CsFeF4 (P4/mmm), element: Fe / r2SCAN+U+V (U and V by linear response) / largest atomic magnetic moment from r²SCAN+U+V: 4.02 Bohr magnetons
CsSr$_{3}$GeCl$_{3}$ (Pm-3m) / r2SCAN / net magnetic moment μ: 0.00 Bohr magnetons per atom
Mn$_{2}$WO$_{5}$ (I4$_{1}$/amd) / r2SCAN+U / formation energy per atom: -2.04 eV per atom
Ca$_{2}$AsI (R-3m) / HSE06 / theoretical energy gap: 2.18 eV
NbV3O8 (Immm) / r2SCAN+U / mean atomic volume: 10.4 Å^3/atom
Th$_{2}$AsN$_{2}$ (P-3m1) / r2SCAN+rVV10 (remark: the magnetic order is undecided) / net magnetic moment μ: 0.00 Bohr magnetons per atom
Ba$_{2}$EuBiO$_{6}$ (R-3) / r2SCAN+rVV10 / mean atomic volume: 16.1 Å^3/atom
LiAsO$_{3}$ (P-31m) / r2SCANh / theoretical minimum vertical gap between the valence and conduction bands: 5.79 eV / D$_{calc}$: 4.40 g/cm3; vs lab value: LiAsO3 (C2/c): density 3.66 g/cm³ (single crystal, pycnometry)
CsCdSb (P63/mmc), element: Cs / PBEsol, harmonic / lowest Γ-point optical phonon frequency (PBEsol, negative if imaginary): 31 cm-1 / ω$_{max}$(Γ) (PBEsol, no NAC): 160 cm-1 / PBEsol frequency of the softest cell-doubling mode (negative values denote imaginary modes): 19 cm-1 / PBEsol frequency of the most unstable phonon mode (negative, or 0 if no mode is unstable): 0 cm-1 / upper edge of the PBEsol phonon spectrum: 168 cm-1 / average phonon frequency (PBEsol): 78 cm-1
RbCrCl3 (P4/mbm), u: 3.9, double counting: following, kelvin: 600 / PBEsol+DMFT at 600 K with U = 3.9 eV, paramagnetic / PM-state E$_{gap}$ (DMFT): 0.6 eV / largest long-lived local moment along one axis in paramagnetic DMFT: 3.9 Bohr magnetons / maximum root-mean-square z component of the instantaneous local moment in DMFT: 3.99 Bohr magnetons
LiBaF$_{3}$ (Pm-3m) / AFQMC on cohesion (with the RPA's size correction) / cohesive energy from auxiliary-field quantum Monte Carlo: 5.03 eV per atom / proportion of the cohesion energy arising from correlation effects: 26 %
Tl$_{2}$O$_{3}$ (Fddd) / r2SCAN / mean atomic volume: 15.9 Å^3/atom; vs lab value: Tl2O3 (Ia-3): volume 14.65 Å³/atom (diffraction)
CsCl-type EuSe / r2SCAN+rVV10 / maximum local moment m$_{max}$: 6.91 Bohr magnetons / saturation magnetization: 1.60 T / spin polarization ratio at the Fermi energy (absolute value): 100 % / energy of the lowest non-ferromagnetic order relative to the ferromagnetic state: 22 meV per magnetic atom; vs lab value: EuSe (Fm-3m): saturation magnetisation 1.32 T; EuSe (NaCl type, Fm-3m): ordered moment 6.96 μB (for Eu, extrapolated to 0 K)
CuVS$_{2}$ (P31m) / HSE06 / theoretical energy gap: 0.99 eV
Ag3TaS4 (Pmn21) / r2SCAN / mean atomic volume: 23.4 Å^3/atom
Hf$_{2}$IrGe (Amm2) / PBE / formation energy per atom: -0.79 eV per atom
Pb$_{2}$ZrTiO$_{6}$ (P4mm) / r2SCANh / formation energy per atom: -2.63 eV per atom
Fe$_{3}$Co$_{4}$Si (Im-3m), double counting: fixed, kelvin: 1200 / PBEsol+DMFT at 1200 K with a fixed double counting / minimum of the magnetic-ion character at the VBM and at the CBM (DMFT, 0 if gapless or if the gap is set by a wide band): 0.0 %
Tl$_{2}$HfI$_{6}$ (P4/mnc) / r2SCAN+rVV10 / D$_{calc}$: 6.38 g/cm3 / energy relative to competing phases: 21 meV atom⁻¹ / cohesive energy: 3.15 eV per atom
Cs2TlScF6 (I4/m) / DD-RSH-CAM with spin-orbit coupling / theoretical E$_{g}$^dir − E$_{g}$ (DD-RSH-CAM): 0.13 eV
EuO(OH) (R-3m) / r2SCAN / net magnetic moment μ: 1.50 Bohr magnetons per atom
Cs$_{2}$LaInCl$_{6}$ (Fm-3m) / r2SCAN / D$_{calc}$: 3.12 g/cm3 / energy relative to competing phases: 70 meV atom⁻¹ / cohesive energy: 3.74 eV per atom
silica sodalite (SiO$_{2}$) (Im-3m) / r2SCAN / D$_{calc}$: 1.68 g/cm3 / energy relative to competing phases: 20 meV atom⁻¹ / cohesive energy: 6.45 eV per atom; vs lab value: SiO2 (phase not stated): cohesive energy 445.8 kcal/mol (atomization energy per formula unit); SiO2 (α-tridymite): density 2.27 g/cm³ (298 K)
KMnCrTe$_{2}$ (I-4m2) / r2SCAN+rVV10 / formation energy per atom: -0.72 eV per atom